{"compound": "half-Heusler titanium cobalt antimonide", "system": "at 6 GPa", "method": "rev-vdW-DF2", "remark": "without LO-TO splitting", "highest Γ-point phonon frequency [1/cm]": 271, "observed": "TiCoSb (half-Heusler, F-43m) at ambient pressure: highest zone-centre phonon = 264 cm⁻¹ (300 K, Raman spectroscopy)"}
{"compound": "ordered Ge0.5Sn0.5O2", "space_group": "Cmmm, #65", "system": "-1.5% uniaxial strain along [010]", "method": "PBEsol", "energy relative to the unstrained structure [meV per atom]": 3.400, "uniaxial stress σ (positive in tension) [GPa]": -6.367}
{"compound": "ordered Sn0.5Ge0.5S2", "system": "freestanding sheet", "method": "PBE", "calculated energy gap [eV]": 1.02}
{"compound": "PtNiGe2", "space_group": "Pmc21, #26", "method": "PBE", "V/N [Å³/atom]": 15.5}
{"compound": "ordered Sc0.75In0.25N", "space_group": "Pm-3m, #221", "system": "-0.8% biaxial strain in the (001) plane", "method": "PBE", "electron band mass [mₑ]": 0.31}
{"compound": "Sn2ZnO3", "system": "freestanding sheet, +4% biaxial strain in its plane", "method": "PBE", "ionization potential (IP) [eV]": 4.99}
{"compound": "Mg2Zn3S4Se", "space_group": "R3m, #160", "method": "r2SCAN", "V/N [Å³/atom]": 21.4}
{"compound": "MgHfTiO5", "space_group": "Amm2", "system": "-3% biaxial strain in the (100) plane", "method": "PBEsol", "energy relative to the unstrained structure [meV per atom]": 25.90, "avg. in-plane stress (+ = tension) [GPa]": -11.66}
{"compound": "GeSb2Te4", "system": "sheet, +2% uniaxial strain along a shortest lattice vector", "method": "PBE", "energy relative to the unstrained structure [meV per atom]": 2.020, "2D uniaxial stress σ (positive in tension) [N/m]": 1.552}
{"compound": "Na4NiV2O6", "space_group": "C2/m, #12", "method": "PBE+U", "V/N [Å³/atom]": 14.8}
{"compound": "MgGeSi2N4", "space_group": "I-4, #82", "method": "PET-MAD-S 1.6 (machine-learned potential)", "single-crystal elastic constant C11 [GPa]": 239.8, "single-crystal elastic constant C12 [GPa]": 62.09, "single-crystal elastic constant C13 [GPa]": 130.3, "single-crystal elastic constant C33 [GPa]": 172.6, "single-crystal elastic constant C44 [GPa]": -3953}
{"compound": "rutile-type zirconia", "system": "-2.25% biaxial strain in the (001) plane, other dimensions held", "method": "PBEsol", "remark": "without LO-TO splitting", "highest Γ-point phonon frequency [1/cm]": 824, "observed": "unstrained ZrO2 (monoclinic, P21/c): highest zone-centre phonon = 753 cm⁻¹ (powder, Raman spectroscopy)"}
{"compound": "HfSiC2", "space_group": "P63mc", "method": "PBEsol", "single-crystal elastic constant C13 [GPa]": 127.8, "single-crystal elastic constant C33 [GPa]": 266.2, "single-crystal elastic constant C44 [GPa]": 29.95, "Poisson's ratio νH in the Hill approximation": 0.354, "longitudinal sound velocity vl (polycrystalline) [km/s]": 5.809, "vt (polycrystal) [km/s]": 2.763}
{"compound": "In4B2P3Sb3", "space_group": "P3m1, #156", "method": "PET-OMAD-S (machine-learned potential)", "remark": "without LO-TO splitting", "highest Γ-point phonon frequency [1/cm]": 665}
{"compound": "BiVO4 (bismuth vanadate)", "space_group": "P2/m, #10", "method": "PBEsol", "E_form [eV per atom]": -1.65}
{"compound": "Sn3SiGe2", "space_group": "Imm2, #44", "system": "+2% biaxial strain in the (001) plane", "method": "r2SCAN", "calculated energy gap [eV]": 0.00}
{"compound": "rutile-type tungsten dioxide", "method": "TPSS", "density of states within about 0.2 eV of the Fermi energy [states/eV per atom]": 0.289}
{"compound": "Li2ZrF6 (lithium hexafluorozirconate)", "space_group": "P-31m, #162", "method": "LDA", "electron band mass [mₑ]": 3.84}
{"compound": "β-Sn3N4", "space_group": "P63/m", "method": "LDA", "remark": "doubtful: it includes the strain energy of another functional's geometry", "total-energy difference E − E_I-43d [meV per atom]": -5.76}
{"compound": "3R-MoSSe", "space_group": "R3m", "method": "HSE06@PBE", "calculated direct band gap [eV]": 2.204}
{"compound": "ordered Cs0.75Rb0.25Cl", "space_group": "Cmmm, #65", "system": "-1% uniaxial strain along [010]", "method": "PBE", "maximum distance from Cl to its first-shell neighbors [Å]": 4.268, "mean strain normal to the load axis [%]": 0.148}
{"compound": "CdZn2Te3", "space_group": "C2221, #20", "method": "PET-OMAD-S+D3(BJ) (machine-learned potential)", "VRH shear modulus G [GPa]": 20.26, "modulus of elasticity (Hill average) [GPa]": 53.73, "Poisson's ratio νH in the Hill approximation": 0.326, "longitudinal sound velocity vl (polycrystalline) [km/s]": 3.614, "vt (polycrystal) [km/s]": 1.837, "Debye characteristic temperature from elastic data [K]": 199.8}
{"compound": "rutile magnesium fluoride", "space_group": "P42/mnm, #136", "system": "+1% biaxial strain in the (001) plane", "method": "PBE", "remark": "without LO-TO splitting", "highest Γ-point phonon frequency [1/cm]": 481, "observed": "unstrained MgF2 (P42/mnm): highest zone-centre phonon = 515 cm⁻¹ (polarized Raman scattering at room temperature)"}
{"compound": "CdZnO2", "space_group": "P3m1", "system": "-1.5% uniaxial strain along [0001]", "method": "PBEsol", "mean strain normal to the load axis [%]": 0.650}